Calculated properties

Formula; Symmetry; Functional; Remark; Net magnetic moment [μB/atom]; experiment
rutile CoF₂; -; B3LYP; in its own antiferromagnetic order; 0.00; -
MgCu2-type ZrV₂; -; HSEsol; -; 0.13; -
BaNiF₄ (barium nickel fluoride); Cmc2₁; r2SCANh; in its own antiferromagnetic order; 0.00; -
NaCrSi₂O₆; C2/c; revTPSS; in its own antiferromagnetic order; 0.00; -
CeS (cerium sulfide); Fm-3m; r2SCAN0; in its own antiferromagnetic order; 0.00; -
roaldite (Fe₄N); -; r2SCAN+D3; -; 2.17; saturation moment per atom = 1.76 μB (γ', low temperature)
EuPO₄; P2₁/c; BLYP; -; 1.00; -
kagome CsTi₃Bi₅; -; SCAN; -; 0.00; -
CePt intermetallic; Cmcm; DFT-PBEsol; -; 0.20; -
Heusler Co₂TiSn; -; r2SCAN+D3; -; 0.50; saturation moment per atom = 0.49 μB
paramelaconite (Cu₄O₃); -; r2SCANh; in its own antiferromagnetic order; 0.00; -
GdIr2; Fd-3m; HSE06+D3; -; 2.36; saturation moment per atom = 2.28 μB (cubic Laves)
TiBr2; P-3m1; rVV10; in its own antiferromagnetic order; 0.00; -
CuSiO3·H2O; R-3; optB88-vdW; in its own antiferromagnetic order; 0.00; -
alpha-MnMoO₄; -; MS2; in its own antiferromagnetic order; 0.00; -
Pb₂MnO₄ (lead manganese oxide); P-42₁c; MS2; in its own antiferromagnetic order; 0.00; -
filled skutterudite CeFe₄P₁₂; -; BEEF-vdW; -; 0.00; -
hauerite (MnS₂); -; vdW-DF2; in its own antiferromagnetic order; 0.00; -
EuTiO3; Pm-3m; r2SCANh; in its own antiferromagnetic order; 0.00; EuTiO3 (perovskite, slightly tetragonal at low temperature, I4/mcm): saturation moment per atom = 1.346 μB (powder, SQUID magnetometry)
KYbSiS4; P21; rVV10; -; 0.14; -
tetragonal Fe₂B; -; PBE+D3; -; 1.16; saturation moment per atom = 1.28 μB (Al2Cu type, bulk magnetic measurements)
rutile NiF2; P42/mnm; DFT-HSE06; in its own antiferromagnetic order; 0.00; -
B2 ScIr; Pm-3m; PBE0; -; 0.00; -
alpha-MnSO₄; -; r2SCAN+U; in its own antiferromagnetic order; 0.00; -
CsGdZnTe₃ (cesium gadolinium zinc telluride); Cmcm; r2SCAN+D4; in its own antiferromagnetic order; 0.00; -
Cr₂(SO₄)₃; R-3; PBE+D3; "D3 may have made this false; in its own antiferromagnetic order"; 0.00; -
monoclinic WO₂; P2₁/c; PBE0; -; 0.00; -
LaTi2Al20; Fd-3m; r2SCANh; -; 0.00; -
Ce₂O₃ (cerium oxide); P-3m1; r2SCAN+D3; in its own antiferromagnetic order; 0.00; -
orthorhombic FeSe₂; -; DFT-PBE; -; 0.00; -
Ni₃S₄ (nickel sulfide); Fd-3m; BEEF-vdW; -; 0.00; -
Gd₅Si₃ (gadolinium silicide); P6₃/mcm; DFT-r2SCAN; -; 4.75; -